Computed values

DFT-PBE gives CuAu-ordered Ga2SbAs (P-4m2) a formation energy of -0.2 eV/atom. PW91 gives cubic BAs (F-43m) a theoretical smallest direct gap of 3.278 eV. Experimentally, it has a smallest direct gap of 4.12 eV (298 K, ellipsometry). PET-OMat-S (machine-learned potential) predicts that ZnSiS3 (R3c, no. 161) has a volume of 17 Å³/atom. r2SCAN+rVV10 predicts that Ge2Al2Se5 (P-3m1, no. 164) (remark: doubtful) has a density of states within about 0.2 eV of the Fermi level of 0.031 states/eV per atom. DFT (LDA) predicts that ordered Mg0.5Zn0.5O (P3m1, no. 156) (under biaxial strain of +3% in the (0001) plane, other dimensions fixed) has an energy relative to the unstrained cell of 20.40 meV/atom and a mean in-plane stress, positive in tension of 8.985 GPa. DFT-PBEsol predicts that cubic perovskite CrKF3 has a lattice constant a of 4.123 Å, a density of 3.508 g/cm³ and a mean distance to the nearest neighbour of 2.232 Å. PBE+D3(BJ) gives rhombohedral MoS2 (ε_biax = +0.5% in the (0001) plane) a lowest optical phonon at the zone centre (negative if imaginary) of 285.2 cm⁻¹, a mean electronic relative permittivity of 13.17 and a long-wavelength refractive index (mean over directions) of 3.629. In experiments on unstrained MoS2 (3-layer polytype, R3m), the refractive index is 4.6 (at 760 nm, in the basal plane, s-SNOM imaging of waveguide modes). In experiments on unstrained MoS2 (P63/mmc), the electronic permittivity is 15.2 (single crystal, in the basal plane, oscillator fit to polarized infrared reflectance). DFT-PBEsol predicts that Ti2NbHfO8 (Cm, no. 8) (ε_biax = +0.8% in the (100) plane) (remark: doubtful) has a density of states within about 0.4 eV of the Fermi level of 0.286 states/eV per atom. DFT-PBEsol predicts that Bi2AsTe3 (P-3m1, no. 164) has a density of 8.086 g/cm³, a mean distance to the nearest neighbour of 3.073 Å, a lattice constant a of 4.385 Å, a lattice constant c of 10.80 Å and a mean distance from the As site to its 6 nearest neighbours of 2.978 Å. PBE+D3(BJ) gives Al2GaB3N6 (Cm, no. 8) (-0.75% strain applied along the [010] axis) a longest distance from B to its first shell of neighbours of 1.563 Å and a mean transverse strain of 0.085 %. DFT (LDA) gives HgCdSeTe (R3m, no. 160) (-0.5% strain applied along the [0001] axis) a theoretical band gap of 0.0 eV. DFT-r2SCAN predicts that SrBaRu2O6 (Fm-3m) (at 8 GPa) has a net magnetic moment of 0.4 μB/atom. Tersoff (force field) gives zinc-blende ZnO (ε_biax = -0.5% in the (111) plane) a volume of 12 Å³/atom. Experimentally, unstrained ZnO (P63mc) has a volume of 11.90 Å³/atom (293 K, diffraction). DFT (LDA) gives GaAlAsBi (I212121, no. 24) (ε_biax = -2% in the (001) plane) a volume of 26 Å³/atom. DFT-PBE predicts that α-quartz SiO2 (P3121) (+1.5% biaxial strain in the (0001) plane) has a theoretical smallest direct gap of 5.840 eV. As measured, unstrained SiO2 (P42/mnm) has an optical gap of 8.75 eV (single crystal, 290 K, optical absorption threshold). DFT-r2SCAN predicts that AlInO3 (I4/mcm, no. 140) (remark: doubtful: it includes the strain energy of another functional's geometry) has a formation energy of -2.4 eV/atom. DFT-PBE gives Zr3TaC2Ge2 (Cmm2, no. 35) a formation energy of -0.1 eV/atom. PBEsol+U gives AuCsF2 (R-3m, no. 166) (in the unit cell of CsAgF2) (remark: doubtful: the gap is so narrow that the bands may be inverted) a mean electron effective mass of 0.54 m_e. MACE-MPA-0 (machine-learned potential) predicts that BiRbO2 (R-3m, no. 166) has a volume of 19 Å³/atom. r2SCAN+rVV10 gives BiGaPt6 (P4/mmm, no. 123) (remark: doubtful: it includes the strain energy of another functional's geometry) a formation energy of -0.2 eV/atom. DFT (LDA) gives α-Cr a density of states within about 0.2 eV of the Fermi level of 0.689 states/eV per atom, a mean Fermi velocity of 5.584 10⁵ m/s, a Drude plasma energy (mean over directions) of 7.704 eV and a resistivity times mean free path, ρλ (mean over directions) of 5.378 10⁻¹⁶ Ω m². DFT-r2SCAN predicts that Ta5MoN6 (P-6m2) (+2.4% biaxial strain in the (0001) plane) has a lattice constant a of 3.006 Å, a lattice constant c of 17.07 Å, a density of 13.48 g/cm³, a mean distance to the nearest neighbour of 2.242 Å, a shortest distance from Mo to its first shell of neighbours of 2.230 Å and a longest distance from Mo to its first shell of neighbours of 2.230 Å. PBE0 predicts that TiSi2O6 (C2, no. 5) (under biaxial strain of -2.4% in the (001) plane, other dimensions fixed) has a theoretical band gap of 6.9 eV. DFT-PBE predicts that ordered HgS0.5Se0.5 (P3m1, no. 156) (ε_biax = +1.2% in the (0001) plane) has an energy relative to the unstrained cell of 2.064 meV/atom and a mean in-plane stress, positive in tension of 0.948 GPa.